Calculated properties

Q: What does r²SCAN give for CsCl-type RbI?
A: The average volume per atom is 44 Å³ per atom.
As measured, RbI (Fm-3m) has a volume of 49.21 Å³/atom (diffraction).

Q: What does r²SCAN+rVV10 give for CaMgTe2 (space group P4/nmm)?
A: The average volume per atom is 29 Å³ per atom.

Q: What does r²SCAN give for W2OsBe3 (space group P63/mmc)?
A: The average volume per atom is 12 Å³ per atom.

Q: What does r²SCAN give for NaBa4B3N6 (space group Im-3m)?
A: The average volume per atom is 18 Å³ per atom.
Experimentally, it has a volume of 17.72 Å³/atom (diffraction).

Task: estimate the PBE0 result for LiInO2 (space group I41/amd).
Answer: average volume per atom 11 Å³ per atom

Task: estimate the r²SCAN+U result for CsNiGaF6 (space group Imma).
Answer: average volume per atom 15 Å³ per atom

Q: What does r²SCAN give for Fe2CoB (space group I-4)?
A: The average volume per atom is 10 Å³ per atom.

Q: What does r²SCAN give for Mg2InTaO6 (space group R3)?
A: The average volume per atom is 11 Å³ per atom.

Q: What does r²SCAN+U give for Ba2CeBiO6 (space group R-3) (non-spin-polarized)?
A: The average volume per atom is 17 Å³ per atom.

Task: estimate the r²SCAN result for TlYF6 (space group P21/m).
Answer: average volume per atom 12 Å³ per atom

Q: What does PBE give for ErCuSn (space group F-43m)?
A: The average volume per atom is 22 Å³ per atom.

Task: estimate the r²SCAN+rVV10 result for α-SrCN2 (space group Pnma).
Answer: average volume per atom 16 Å³ per atom
Experimentally, SrCN2 (R-3m) has a volume of 17.12 Å³/atom (293 K, diffraction).

Q: What does r²SCAN give for WMoO6 (space group P4mm)?
A: The average volume per atom is 14 Å³ per atom.

Q: What does PBE give for Heusler Ni2CuSn?
A: The average volume per atom is 13 Å³ per atom.
When it is measured, the volume is 13.05 Å³/atom (diffraction).

Q: What does r²SCAN+rVV10 give for YPdBC (space group P4/nmm)?
A: The average volume per atom is 13 Å³ per atom.

Task: estimate the r²SCAN+rVV10 result for Pb3EuCl8 (space group R-3m).
Answer: average volume per atom 30 Å³ per atom